Q: What does r2SCAN give for Mn3Te2Se2 (C2/m)?
A: The volume is 23 Å³/atom.

In experiments on Cu5O4(PO4)2 (P21/c), the volume is 11.51 Å³/atom (diffraction).
Q: What does r2SCAN give for Cu5O4(PO4)2 (P21/c)?
A: The volume is 11 Å³/atom.

Q: What does r2SCAN give for Sc6Co5Al (Immm)?
A: The volume is 16 Å³/atom.

Experimentally, GeO2 (P42/mnm) has a volume of 9.26 Å³/atom (diffraction).
Q: What does r2SCAN give for GeO₂ (C2/m)?
A: The volume is 10 Å³/atom.